NdNi5Sn (P63/mmc): calculated and measured properties

Lattice constant c: calculated: DFT (PBE) 19.7 Å | expt.: 19.753 Å (14.8 K, neutron powder diffraction)
Lattice constant a: calculated: DFT (PBE) 4.917 Å | expt.: 4.911 Å (14.8 K, neutron powder diffraction); 4.923 Å (CeNi5Sn type); 4.923 Å